| crystal | symmetry | case | functional | remark | result | experiment |
|---|---|---|---|---|---|---|
| YRh2GaSi | P4/nmm | (100) surface, 4.1 Å film | HISS | - | density of states within about 0.2 eV of the Fermi level 0.304 states/eV per atom | - |
| AlTi₂ | Pnma, no. 62 | (100)-oriented surface, 10.2 Å slab | LDA | doubtful: it includes the strain energy of another functional's geometry | surface energy 2.16 J/m2 | - |
| Ca2Ir3RhP4 | C222 | S substituting for P (site 1 of 3), 1 in 12 | LDA | - | density of states within about 0.4 eV of the Fermi level 0.455 states/eV per atom | - |
| Ti6GaSi | P-6m2 | neutral Ti vacancy (site 1 of 2), 24-atom cell | r²SCAN-L | - | density of states within about 0.4 eV of the Fermi level 1.077 states/eV per atom | - |
| Ag₂CaSe₂ | P3̄m1, no. 164 | (112̄0)-oriented surface, 6.4 Å slab | r²SCAN+D4 | - | ionization energy 4.89 eV | - |
| bismuth orthosilicate | I4̄3d, no. 220 | Co-for-Si substitution, site fraction 1/6 | r²SCAN | - | lattice constant a 10.35 Å; mean distance from the doped site to its 4 nearest neighbours 1.777 Å; change in volume per atom 1.266 % | - |
| AlAsInP | Pmn2₁, no. 31 | (100)-oriented surface, 4.1 Å slab | r²SCAN | - | surface energy 0.63 J/m2 | - |
| AlF₆Fe | R3̄, no. 148 | neutral Fe-on-Al antisite defect, supercell of 32 atoms | r²SCAN | - | theoretical widest gap near the Fermi level 1.880 eV; theoretical gap between filled and empty levels 1.880 eV | - |
| LaSi₂Y | Amm2, no. 38 | - | HSE | - | theoretical band gap 0.00 eV | - |
| AsCuGa₃PTe₂ | I2₁2₁2₁, no. 24 | - | PET-MAD-S 1.6+D3(BJ) (machine-learned potential) | - | volume 23.9 Å³/atom | - |
| AgIn₂Ni₂ | - | (112̄0)-oriented slab, thickness ~9 Å, Co replacing the outermost Ag atoms | GGA-PBEsol | - | mean distance to the nearest neighbour 2.507 Å; height between the outermost atoms 6.868 Å; distance from a replaced site to the nearest atom of the rest of the film 2.359 Å | - |
| TaNbVWTe8 | Cm | - | rVV10 | - | volume 27.3 Å³/atom | - |
| hexagonal iron germanide | P6/mmm, no. 191 | - | HSE | - | theoretical band gap 0.00 eV | band gap 0 eV (hexagonal kagome (CoSn type), metallic, no gap) |
| AlNbO₇Sc₂ | Cm, no. 8 | (010)-oriented surface, 4.4 Å slab | r²SCAN | - | electron affinity 1.97 eV | - |
| CdHg₇S₄Se₄ | Pm, no. 6 | neutral S-on-Se antisite defect (site 1 of 4), supercell of 32 atoms | HISS | - | theoretical widest gap near the Fermi level 0.603 eV; theoretical gap between filled and empty levels 0.603 eV | - |
| AsGa₅InN₅ | Cm, no. 8 | neutral Cu interstitial, supercell of 36 atoms | SG4 | - | density of states within about 0.4 eV of the Fermi level 0.102 states/eV per atom | - |
| CoRuSc₄ | I422, no. 97 | (100)-oriented surface, 15.6 Å slab | r²SCAN+rVV10 | - | surface energy 1.46 J/m2 | - |
| H₆Mg₂Ru | Fm3̄m, no. 225 | neutral vacancy on the H sublattice, vs. pure elements, 72 atoms/cell | SevenNet-l3i5 (machine-learned potential) | - | formation energy 0.38 eV | - |
| As₄Ga₁₂In₁₂N₁₉P | P3m1, no. 156 | - | N12-SX | - | theoretical gap between filled and empty levels 0.000 eV | - |
| SSb₂SeTe | C2/m, no. 12 | - | MACE-MPA-0+D3(BJ) (machine-learned potential) | - | volume 27.8 Å³/atom | - |
| kesterite copper zinc germanium sulfide | I4̄, no. 82 | W-for-Zn substitution, site fraction 1/4 | MS0 | doubtful: it includes the strain energy of another functional's geometry | substitution energy 3.61 eV | - |
| Fe₄MoTa | P3̄m1, no. 164 | (101̄0)-oriented surface, 4.0 Å slab | r²SCAN | - | theoretical band gap 0.00 eV | - |
| GdO₂ | C2/m, no. 12 | S-for-O substitution (4-fold site), site fraction 1/16 | r²SCAN | - | net spin moment of the cell 56 μB; largest spin moment on one atom 6.938 μB | - |
| Mo₂Ti | P3̄m1, no. 164 | (112̄0)-oriented surface, 8.8 Å slab | HSE03 | - | density of states within about 0.2 eV of the Fermi level 0.957 states/eV per atom | - |
| Cl₆MnRbV | P312, no. 149 | - | SevenNet-l3i5 (machine-learned potential) | - | formation energy -1.42 eV/atom | - |
| GaGeMn | I4/mmm, no. 139 | (100)-oriented surface, 7.8 Å slab | GGA-PBEsol | - | surface energy 1.42 J/m2 | - |
| CGaHf₂ | R3̄m, no. 166 | (112̄0)-oriented surface, 9.8 Å slab | HSE12 | - | density of states within about 0.2 eV of the Fermi level 0.351 states/eV per atom | - |
| Al₆AsN₅ | R3, no. 146 | Er-for-Al substitution (site 2 of 4), site fraction 1/12 | HSE | doubtful | theoretical widest gap near the Fermi level 2.752 eV | - |
| Ba₂CoCu₂O₂SSe | Cmmm, no. 65 | - | HSE | doubtful: the cells may be in different spin or electronic states, so their differences needn't come from the stated change | theoretical band gap 1.08 eV | - |
| HgSTe₃Zn₃ | Amm2, no. 38 | neutral Zn-on-Hg antisite defect, supercell of 32 atoms | GW (G0W0 from r²SCAN) | - | theoretical widest gap near the Fermi level 0.950 eV; theoretical gap between filled and empty levels 0.950 eV | - |
| LaBS3 | P21/m | (100) surface, 5.0 Å film | LAK | - | theoretical band gap 2.38 eV | bulk LaBS3 (Pna21): band gap 2.9 eV (powder, diffuse reflectance) |
| L10 NiFe | P4/mmm | Ga substituting for Fe, 1 in 16 | PBEsol+DMFT | - | largest lasting moment of a d shell in the paramagnet 2.112 μB; largest instantaneous moment of a d shell 2.508 μB | - |